Simulation summary

vdW-DF2 predicts that Fe substituting for Co in TiCo2P2 (P-3m1) (8.33% Fe doping) has a density of states within about 0.4 eV of the Fermi level of 0.873 states/eV per atom.

DFT-HSE06 predicts that the (100) surface of ordered Si0.5Ge0.5 (Pnnm) (11.1-Å-thick slab passivated with hydrogen) has a calculated smallest direct gap of 1.843 eV.

HSE06+D3(BJ) gives SiGeS4 (P21) (remark: doubtful: it includes the strain energy of another functional's geometry) an energy of formation of -0.7 eV per atom.

PBEsol+U+SOC gives the (101) surface of NdFe2Si2 (I4/mmm) (7.3 Å film) a net moment of 1.0 μB per atom.

DFT-r2SCAN predicts that Pb substituting for Nb in Ta2NbN3 (P-6) (sublattice concentration 1/6) has a lattice constant a of 5.257 Å, a lattice constant c of 2.962 Å, a mean distance from the doped site to its 6 nearest neighbours of 2.397 Å and a change in volume per atom of 3.230 %.

DFT (LDA) gives a sheet of GeP (R-3m) (4 layers) a density of states within about 0.2 eV of the Fermi level of 0.049 states/eV per atom.

DFT-PBEsol gives WCoPt (Imm2) a density of states within about 0.2 eV of the Fermi level of 0.782 states/eV per atom, a mean Fermi velocity of 3.983 10⁵ m/s, a shear modulus (Hill average) of 136.3 GPa, a Young's modulus (Hill average) of 356.6 GPa, a Poisson's ratio (Hill average) of 0.308 and a longitudinal speed of sound in a polycrystal of 5.227 km/s.

DFT-PBEsol gives Zr substituting for Ti in TiPtGa (P63/mmc) (1 in 12) a substitution energy of -0.2 eV.

DFT-r2SCAN predicts that Y2Al3Si2 (C2/m) has a shortest distance between two atoms of 2.373 Å.

GAM gives the (11-20) surface of RbScTe2 (P63/mmc) (4.3 Å thick film) an electron affinity of 2.9 eV.

DFT-PBEsol predicts that Y166 (P6/mmm) has a density of states within about 0.4 eV of the Fermi level of 0.592 states/eV per atom, a spin polarisation near the Fermi level of -9.89 % and a largest spin moment on one atom of 2.278 μB. Experiment gives it an ordered moment of 2.25 μB (for Mn, 2 K, neutron diffraction).

DFT-HSE06 predicts that Ru substituting for Ir (9-fold site) in Ir5Sn7 (I4mm) (sublattice concentration 1/15) has a density of states within about 0.4 eV of the Fermi level of 0.320 states/eV per atom.

vdW-DF-cx gives a neutral S-on-Mo antisite defect (next to 5 S and 1 Se) in TiMo3S7Se (Pm) (24-atom simulation cell) a density of states within about 0.4 eV of the Fermi level of 0.431 states/eV per atom.

DFT-HSE06 predicts that a slab cut parallel to the (010) plane of CaNiAl (roughly 8 angstroms thick, using the ordered phase's crystallographic axes) has a calculated band gap of 0.0 eV.

DFT-r2SCAN predicts that Cr substituting for Mo (site 2 of 2) in Mo3VSe8 (P-6m2) (1 in 9) (remark: doubtful) has a density of states within about 0.4 eV of the Fermi level of 0.125 states/eV per atom, a spin polarisation near the Fermi level of -25.58 %, a net spin moment of the cell of 2.995 μB and a largest spin moment on one atom of 1.763 μB.

DFT (LDA) predicts that Ge substituting for Sb (3-fold site) in stibnite antimony trisulfide (Pnma) (sublattice concentration 1/16) has a net spin moment of the cell of 1 μB and a largest spin moment on one atom of 0.336 μB.

rev-vdW-DF2 predicts that cadmium chloride (R-3m) has a calculated smallest direct gap of 3.450 eV. In the lab, it shows a band gap of 6.4 eV (single crystal, near-normal-incidence reflectance).

DFT-PBEsol gives the (10-10) surface of RuCoNi2 (R-3m) (4.4 Å thick film) a mean distance to the nearest neighbour of 2.385 Å, a distance between the film's outermost nuclei of 3.361 Å and a shortest distance between two atoms of 2.324 Å.

DFT-HSE06 gives the (100) surface of Ag4Al5 (I4/mmm) (8.6 Å thick film) (remark: doubtful: it includes the strain energy of another functional's geometry) a surface energy of 0.8 J/m².

PET-OMat-S (machine-learned potential) gives FeCoPt6Cu8 (P-1) an energy of formation of -0.1 eV per atom.

vdW-DF2 predicts that the (010) surface of AgCdAlTe3 (Cm) (11.1 Å thick film) (remark: doubtful: it includes the strain energy of another functional's geometry) has a surface energy of 0.2 J/m².

DFT-PBEsol predicts that HgIn4Sb4Se (Cm) has a lattice constant c of 18.64 Å, a density of 6.049 g/cm³, a mean distance to the nearest neighbour of 2.756 Å and a mean distance from Hg to its 4 nearest neighbours of 2.779 Å.

DFT-r2SCAN gives MgSc2Pd3 (P4/mmm) a density of states within about 0.2 eV of the Fermi level of 0.504 states/eV per atom.

MVS predicts that a (100) film of LuAu3 (about 7 Å thick, with Ag for the outermost Au) has a work function of 4.1 eV.

DFT-HSE06 gives the (110) surface of MgZr4Zn (P4/mmm) (6.6 Å film) a work function of 3.7 eV.

DFT-r2SCAN predicts that Ba2MgB2S6 (C2/m) has a hole mass (harmonic mean over directions) of 0.757 m_e.

DFT-HSE06 predicts that the (001) surface of CdO (Pm-3n) (11.4 Å film) has a mean distance to the nearest neighbour of 2.143 Å, a distance between the film's outermost nuclei of 9.178 Å and a shortest distance between two atoms of 2.097 Å.

DFT-PBEsol predicts that Ti5NbC2N4 (P3m1) has a density of states within about 0.4 eV of the Fermi level of 0.336 states/eV per atom.

HISS predicts that the (110) surface of NbRuNiAl (F-43m) (8.6 Å thick film) has a density of states within about 0.2 eV of the Fermi level of 0.415 states/eV per atom.

PET-MAD-S 1.6 (machine-learned potential) predicts that the (001) surface of Ta4InSe4S4 (F-43m) (5.2 Å thick film) has a surface energy of 0.3 J/m².

DFT-HSE06 predicts that Nb substituting for Ta in Ba2LaTaO6 (R-3) (14.3% Nb doping) has a calculated widest gap near the Fermi level of 5.069 eV and a calculated gap between filled and empty levels of 5.069 eV.

DFT (LDA) gives Mn2Pt3Ni5 (P4/mmm) a density of states within about 0.4 eV of the Fermi level of 1.499 states/eV per atom, a spin polarisation near the Fermi level of -3.87 % and a largest spin moment on one atom of 2.873 μB.